| Formula | Symmetry | experiment | Functional | Result |
|---|---|---|---|---|
| Cu6GeZn5 | P2/m | - | r²SCAN | interband contribution to ε2 at 0.5 eV 109; interband contribution to ε2 at 0.75 eV 50; interband contribution to ε2 at 1 eV 30; interband contribution to ε2 at 1.25 eV 24; interband contribution to ε2 at 1.5 eV 22; interband contribution to ε2 at 2 eV 14 |
| Ho5Co4Si14 | P21/c | - | r²SCAN | g(EF) 0.29 per eV per atom |
| O8SnV2W | Cmmm | - | r²SCAN+U | first-order pressure coefficient of the electronic gap -15.6 meV/GPa; computed ∂Eg/∂(ln V) 3.42 eV; computed dE_g^dir/d ln V 3.42 eV; d ln M/d ln V 0.29; hydrostatic bulk modulus 220 GPa |
| Al3C3W4Zr2 | C2/c | - | r²SCAN | bulk modulus B0 204 GPa |
| ErBi2O4I | P4/mmm | volume = 18.07 Å³/atom (diffraction) | r²SCAN | atomic volume 18.3 Å³/atom |
| HfZr3 | P63/mmc | - | r²SCAN | σ_abs/V for a small spherical nanoparticle in water at λ = 400–700 nm 11 μm²/μm³; σ_abs/V for a small spherical nanoparticle in water at λ = 700–1350 nm 3.8 μm²/μm³ |
| YbCoIn5 | P4/mmm | - | r²SCAN | σ_abs/V for a small spherical nanoparticle in water at λ = 400–700 nm 11 μm²/μm³; σ_abs/V for a small spherical nanoparticle in water at λ = 700–1350 nm 3.3 μm²/μm³ |
| quaternary Heusler FeGaMnNi | F-43m | - | r²SCAN | modulus of elasticity in shear 63.4 GPa; Young's modulus 165 GPa; Poisson's ratio ν 0.30; density 8.16 g/cm3; hydrostatic bulk modulus 137 GPa; elastic anisotropy (universal index) 5.0 |